DFT results

When the (10-10) surface of Mg3Rh2NiIn3 in P-62m (19.6 Å film) is calculated with DFT-PBEsol, the surface energy is 1.4 J/m². We ran DFT-HSE06 on a film with its surfaces parallel to the (101) planes of CaCu₄Zn₂ (about 8 Å thick, orientation given in the ordered crystal's axes, with silver in place of the outermost copper) and found that its work function is 4.2 eV. When IrNiO6Sr3 (R-3c) is measured, the ordered moment is 1.5 μB (rhombohedral chain structure (K4CdCl6-type), for Ni, 2 K, neutron powder diffraction). We ran r2SCAN+rVV10 on IrNiO₆Sr₃ in No. 167 and found that its largest spin moment on one atom is 1.657 μB. When the (010) face of MgN₆Ti₅ in No. 12 (13.4 Å thin film) is calculated with DFT-HSE06, the density of states within about 0.2 eV of the Fermi level is 0.271 states/eV per atom. We ran HSEsol on the (110) surface of FePdNi4 in C2/m (12.8 Å film) and found that its net moment is 1.2 μB per atom. When C₄Hf₂TaV in No. 166 is calculated with DFT-r2SCAN, the lattice constant a is 3.171 Å, the lattice constant c is 30.88 Å, the density is 11.80 g/cm³, the mean distance to the nearest neighbour is 2.209 Å and the shortest distance between two atoms is 2.160 Å. We ran r2SCAN+D3(BJ)+SOC on Pd substituting for Pt in V6PtIn in Pm-3 (1 in 4) and found that its density of states within about 0.4 eV of the Fermi level is 1.180 states/eV per atom. When NaZn2AlSeS3 in Cm is calculated with optB88-vdW (remark: doubtful), the hole mass (harmonic mean over directions) is 1.037 m_e. We ran DFT-PBEsol on Pb4SeTe3 in Cmmm and found that its energy of formation is -0.4 eV per atom. We ran vdW-DF2 on a film with its surfaces parallel to the (110) planes of InLaMgSr (about 14 Å thick, with mercury in place of the outermost indium) and found that its computed band gap is 0.0 eV. When a Nb-on-Hf substitution in Hf₂LaNaO₆ in No. 44 (1 in every 8 substituted) is calculated with DFT-HSE06 (remark: doubtful: it includes the strain energy of another functional's geometry), the substitution energy is 3.2 eV. In experiments on undoped InO6SbSr2 (P21/c), the band gap is 4.2 eV (powder, diffuse reflectance). We ran DD-PBE0 on a N-on-O substitution (3-fold site) in InO₆SbSr₂ in No. 12 (1 in every 18 substituted) and found that its computed widest gap near the Fermi level is 3.209 eV, its computed gap between filled and empty levels is 3.209 eV, its net spin moment of the cell is 1 μB and its largest spin moment on one atom is 0.724 μB. We ran r2SCAN+SOC on the (112̄0) face of BaLa₂Pt in No. 166 (8.4 Å thin film) and found that its surface energy is 0.7 J/m². When a (100) film of La2ScGe2 (about 8 Å thick (on the ordered crystal's own axes), with Y for the outermost La) is calculated with MS0, the computed band gap is 0.0 eV. We ran DFT-r2SCAN on a Ga-on-Sn substitution (next to 11 Ag and 1 Sn) in Ag₈Sn₃ in No. 12 (1 in every 9 substituted) and found that its substitution energy is -0.1 eV. We ran rVV10 on As₂FeO in No. 26 and found that its largest spin moment on one atom is 2.879 μB. When a Zr-on-Sc substitution in Al₃Ga₂PtSc₃ in No. 189 (1 in every 9 substituted) is calculated with DFT-HSE06, the substitution energy is 0.2 eV. We ran DFT-PBEsol on the (010) face of LiO₃ (lithium ozonide) in No. 44 (9.9 Å thin film) and found that its density of states within about 0.2 eV of the Fermi level is 0.193 states/eV per atom. We ran DFT-r2SCAN on a Cd-on-Zn substitution (14-fold site) in Cu₄SnZn₈ in No. 12 (1 in every 16 substituted) and found that its density of states within about 0.4 eV of the Fermi level is 0.284 states/eV per atom. When the (010) surface of AgIn5 in Cmmm (13.1 Å film) is calculated with r2SCAN+D3(BJ) (remark: doubtful), the density of states within about 0.2 eV of the Fermi level is 0.406 states/eV per atom. When the (110) surface of La3Ru2Cu4 in C2/m (7.8 Å film) is calculated with optB88-vdW, the work function is 3.5 eV. We ran HSE12 on the (110) face of Cl₂IRbSn in No. 11 (9.2 Å thin film) and found that its electron affinity is 2.6 eV. When the (110) face of Ru₃Si₂Zn in No. 123 (8.2 Å thin film) is calculated with PET-MAD-S 1.6 (machine-learned potential), the surface energy is 2.1 J/m². When a neutral As vacancy in As₂Ni₄Sb₂Zr₃ in No. 42 (pure-element reservoirs, 33-atom supercell) is calculated with DFT-r2SCAN, the defect formation energy is 5.2 eV.